Within HSE06 hybrid DFT, γ-silver(I) tungstate (space group Fd-3m) is found to have a volume of 15.0 Å³ per atom. wurtzstannite copper cadmium germanium sulfide was studied in LAK, where its volume equals 20.9 Å³ per atom. As measured, it has a volume of 19.85 Å³/atom (diffraction). dicalcium cuprate (space group Immm) was studied in r2SCAN+D3, where its volume equals 12.2 Å³ per atom. In the lab, it shows a volume of 12.56 Å³/atom (diffraction). Pt₂Al₃ (space group P-3m1) was studied in RPBE, where its volume equals 16.6 Å³ per atom. beta-pyrochlore CsOs₂O₆ was studied in PBE+D3, where its volume equals 14.7 Å³ per atom. face-centered cubic lead was studied in optB86b-vdW, where its volume equals 30.9 Å³ per atom. When Pb (Fm-3m) is measured, the volume is 30.33 Å³/atom (diffraction). KVO3 (space group Pbcm) was studied in RPBE, where its volume equals 18.6 Å³ per atom. As measured, it has a volume of 15.87 Å³/atom (diffraction). Within PBE+D3, ilmenite iron(II) titanate (space group R-3) is found to have a volume of 10.3 Å³ per atom. In experiments on it, the volume is 10.53 Å³/atom (diffraction).